Calculated properties

When C₂MoZr (space group P4/mmm) (biaxial ε_∥ = +1.5%, (001) plane) is calculated with r2SCAN, the lattice constant a is 3.260 Å, the lattice constant c is 4.466 Å, the density is 7.390 g/cm³, the mean distance to the nearest neighbour is 2.233 Å, the shortest distance from C to its first shell of neighbours is 2.233 Å and the longest distance from C to its first shell of neighbours is 2.305 Å.

We ran LDA on TiMo2ReS8 (space group P3m1) (+3% biaxial strain in the (0001) plane) (remark: doubtful) and found that its density of states within about 0.4 eV of the Fermi level is 0.303 states/eV per atom.

When ordered ZnSe₀.₄Te₀.₆ (space group I4̄m2) is calculated with LDA, the computed band gap is 1.05 eV.

When O₆Sr₂TaY (space group P4/mmm) (pressure: 12 GPa) is calculated with PBE, the lattice constant a is 4.106 Å, the lattice constant c is 8.208 Å, the density is 6.493 g/cm³, the mean distance to the nearest neighbour is 2.152 Å and the mean distance from the Sr site to its 12 nearest neighbours is 2.912 Å.

When a 2D sheet of Ga₄S₂SeTe is calculated with PBEsol, the hole mass (harmonic mean over directions) is 0.212 m_e.

When CoMnNiPt (space group Pmmm) (biaxial ε_∥ = +3%, (001) plane) is calculated with r2SCAN, the density of states within about 0.2 eV of the Fermi level is 0.522 states/eV per atom, the mean Fermi velocity is 5.082 10⁵ m/s, the spin polarisation near the Fermi level is -32.28 % and the largest spin moment on one atom is 3.838 μB.

When Al5P3Sb2 (space group R3m) is calculated with PBE, the density is 3.217 g/cm³, the mean distance to the nearest neighbour is 2.444 Å, the lattice constant a is 4.090 Å, the lattice constant c is 50.38 Å and the mean distance from the Sb site to its 4 nearest neighbours is 2.616 Å.

We ran TPSS on Cl₃HgTl (space group Pm3̄m) (remark: doubtful: it includes the strain energy of another functional's geometry) and found that its formation energy is -0.70 eV per atom.

We ran PBE on GeSi13 (space group R3m) (+1% biaxial strain in the (0001) plane) and found that its hole mass (harmonic mean over directions) is 0.215 m_e, its energy relative to the unstrained cell is 2.688 meV/atom and its mean in-plane stress, positive in tension is 2.047 GPa.

When AuHgP₂Pb (space group Cm) is calculated with PBEsol, the formation energy is -0.03 eV per atom.

When CdHgSSe (space group R3m) (biaxial ε_∥ = -4.5%, (0001) plane) is calculated with PBEsol, the lattice constant a is 4.047 Å, the lattice constant c is 21.60 Å, the density is 6.896 g/cm³, the mean distance to the nearest neighbour is 2.528 Å, the shortest distance from Hg to its first shell of neighbours is 2.534 Å and the longest distance from Hg to its first shell of neighbours is 2.614 Å.

When VGe2Sb (space group R3m) is calculated with LDA, the volume is 18.8 Å³ per atom.

We ran PBE on Co₂NiRuSi₈ (space group Cm) (under +1.5% shear between [010] and [001]) and found that its density of states within about 0.4 eV of the Fermi level is 0.365 states/eV per atom, its energy relative to the unstrained cell is 0.623 meV/atom and its shear stress is 0.950 GPa.

When ordered MoSe₁.₂₅Te₀.₇₅ (space group P3m1) is calculated with PBE+D3(BJ), the density is 7.576 g/cm³, the mean distance to the nearest neighbour is 2.576 Å, the lattice constant a is 3.354 Å, the lattice constant c is 26.14 Å and the mean distance from the Mo site to its 6 nearest neighbours is 2.597 Å.

We ran PBE on Al₄Fe₄Sr₃ (space group I4̄3m) and found that its volume is 21.3 Å³ per atom.

When ordered In₀.₇₅Ga₀.₂₅As (space group Pmm2) is calculated with PBEsol, the longest distance from Ga to its first shell of neighbours is 2.509 Å.

When CoRu₅ (space group P3̄m1) (biaxial ε_∥ = +3%, (0001) plane) is calculated with PBE, the lattice constant a is 2.785 Å, the lattice constant c is 24.83 Å, the density is 11.24 g/cm³, the mean distance to the nearest neighbour is 2.607 Å, the shortest distance from Co to its first shell of neighbours is 2.563 Å and the longest distance from Co to its first shell of neighbours is 2.785 Å.

When O₂Si (space group P6₄22) is calculated with PBE, the volume is 14.0 Å³ per atom. Measurements on it find a volume of 13.23 Å³/atom (diffraction).

We ran LAK on AlMo₃ (space group Fm3̄m) (constrained to the Cu₃Al lattice) and found that its computed band gap is 0.00 eV. In the lab, unstrained AlMo3 (Pm-3n) shows a band gap of 0 eV (a metal, no gap).

When Mo₃ReS₈ (space group Imm2) is calculated with r2SCAN+rVV10, the density of states within about 0.4 eV of the Fermi level is 0.230 states/eV per atom.

We ran PBE on lithium niobite (LiNbO₂) (biaxial ε_∥ = +0.5%, (0001) plane) and found that its static dielectric constant is 16.3.

We ran PW91 on ordered Hf₀.₂₅Zr₀.₇₅S₂ (space group P4̄m2) and found that its computed band gap is 0.86 eV.

We ran PET-OMat-S (machine-learned potential) on Cr₂MoO₉ (space group P4/mmm) and found that its volume is 13.2 Å³ per atom.

We ran PET-MAD-S 1.6 (machine-learned potential) on AlGaO₆Te (space group P4̄2₁m) and found that its volume is 10.0 Å³ per atom.

When SrCl2 (space group Pnnm) is calculated with r2SCAN, the computed smallest direct gap is 6.087 eV. Experiment gives SrCl2 (Fm-3m) a band gap of 7.5 eV (Cl K and L2).

We ran LDA on As₂STe₂ (space group R3m) (remark: doubtful: the gap is so narrow that the bands may be inverted) and found that its mean electron effective mass is 0.08 electron masses.

When As₄AuCo (space group C2/m) is calculated with rev-vdW-DF2, the mean distance from the As site to its 8 nearest neighbours is 2.785 Å.

We ran LDA on SnSi5 (space group I-4m2) and found that its elastic Debye temperature is 486.8 K.

We ran PBEsol on NbP (space group I4₁md) (biaxial ε_∥ = -2%, (110) plane) and found that its computed band gap is 0.00 eV. Experimentally, unstrained NbP (non-centrosymmetric tetragonal, I41md) has a band gap of 0 eV (metallic, no gap).

We ran LDA on ordered Ta₀.₅Nb₀.₅C (space group R3̄m) (biaxial ε_∥ = -1%, (0001) plane) (remark: doubtful) and found that its energy relative to the unstrained cell is 4.388 meV/atom.

When Bi₂CaMg₂ (space group P3̄m1) (-1.5% strain applied along the [0001] axis) is calculated with r2SCAN+D3(BJ), the hole mass (harmonic mean over directions) is 0.147 m_e, the energy relative to the unstrained cell is 1.310 meV/atom and the uniaxial stress, positive in tension is -0.945 GPa. In experiments on unstrained Bi2CaMg2 (P-3m1), the hole mass is 0.46 m_e (single crystal, density-of-states mass from room-temperature Seebeck and Hall data).

We ran GFN1-xTB (tight binding) on Ga₃InP₃Sb (space group Pmm2) (+2.4% strain applied along the [100] axis) and found that its volume is 24.6 Å³ per atom.